Simulation summary

Cd5S3SeTe in Imm2 by MACE-MPA-0 (machine-learned potential) (remark: without LO-TO splitting) → highest-frequency Γ mode without LO–TO splitting 253 cm-1
AuNbCGe in R3m by PBE → ΔEf 0.23 eV per atom
ScBiAl2O6 in R3, +2% biaxial strain parallel to (0001) by SevenNet-l3i5 (machine-learned potential) → E_strain 10.46 meV per atom, mean in-plane stress σ∥ (positive = tensile) 7.666 GPa
BaSrTi2O6 in P4/mmm by r2SCAN → ρ_calc 5.589 g/cc, average nearest-neighbour interatomic distance 2.130 Å, unit-cell edge length a 3.956 Å, c-axis lattice parameter 7.909 Å, average of the 6 shortest interatomic distances from the Ti site 1.978 Å
TiSi2O6 in C222 by PBEsol → V/N 15.7 A^3/atom
AlN, under 3 GPa pressure by PET-OMAD-S (machine-learned potential) → V/N 10.3 A^3/atom; vs measured: AlN (P63mc) at ambient pressure: volume 10.43 Å³/atom (diffraction)
As2S3 in C2/m, using the As2Se3 cell parameters by PBE+D3(BJ) → bulk modulus B0 11 GPa; vs measured: As2S3 (monoclinic alpha (orpiment), P21/c): bulk modulus 13.3 GPa (300 K, high-pressure powder XRD)
BaSrZr2O6 in P4/mmm, [100]–[001] shear strain: +2.25% by PBEsol → E_strain 1.753 meV per atom, τ 1.736 GPa
Cs2AgSbI6 in P4/mmm by PBE → minimum optical phonon frequency ω_min at the Γ point (imaginary modes negative) -46.28 cm-1
YGa2AlN4 in Pm by PBEsol → minimum optical phonon frequency ω_min at the Γ point (imaginary modes negative) 117.9 cm-1
InGaS2 in P-6m2 by r2SCAN+rVV10 → calculated minimum direct band gap 1.438 eV
Ca3LaTaAl3O12 in Amm2 by PW91 (remark: doubtful: it includes the strain energy of another functional's geometry) → ΔEf -3.00 eV per atom